compound & space group & case & experimental value & method & remark & result \\
\hline
MgAgCu & No. 129 & - & - & DFT (PBEsol) & doubtful: the k-mesh, or the interpolation on it, may be too coarse & cell parameter a 3.050 angstrom; c 10.01 angstrom \\
Ta$_{2}$Nb$_{2}$TiC$_{5}$ & No. 160 & vanadium-for-Nb substitution (site 2 of 2), substituted fraction x = 1/8 & - & r2SCAN meta-GGA & - & cell parameter a 3.136 angstrom; c 38.34 angstrom; average distance from the dopant site to its 6 nearest neighbors 2.177 angstrom; relative change in mean atomic volume -0.942 % \\
Sn$_{5}$Ge$_{5}$Si$_{2}$ & No. 156 & Pb-for-Ge substitution (Pb$_{Ge}$) (site 1 of 5), substituted fraction x = 1/15 & - & r2SCAN meta-GGA & - & cell parameter a 4.256 angstrom; c 21.20 angstrom; average distance from the dopant site to its 4 nearest neighbors 2.817 angstrom; relative change in mean atomic volume 1.726 % \\
Zn$_{3}$S$_{2}$Se & No. 156 & N-for-S substitution (N$_{S}$) (site 1 of 2), 12.5% N doping & - & DFT (PBEsol) & - & cell parameter a 3.783 angstrom; c 9.401 angstrom; average distance from the dopant site to its 4 nearest neighbors 1.955 angstrom; relative change in mean atomic volume -4.282 % \\
PtAgCuAl$_{9}$ & No. 99 & - & - & r2SCAN meta-GGA & - & cell parameter a 2.814 angstrom; c 23.30 angstrom \\
osbornite (TiN) & - & Cr-for-Ti substitution (Cr$_{Ti}$), substituted fraction x = 1/16 & - & r2SCAN meta-GGA & - & cell parameter a 4.228 angstrom; average distance from the dopant site to its 6 nearest neighbors 2.091 angstrom; relative change in mean atomic volume -0.316 % \\
V4GaC3 & P63/mmc & - & - & r2SCAN meta-GGA & - & cell parameter a 2.916 angstrom; c 22.45 angstrom \\
brownmillerite-type Ca$_{2}$MnAlO$_{5}$ & - & - & a = 14.953, b = 5.463, c = 5.231 Å (2 K, neutron powder diffraction, on the paper's own axes) & r2SCAN meta-GGA & - & cell parameter a 14.58 angstrom; b-axis length 5.561 angstrom; c 5.287 angstrom \\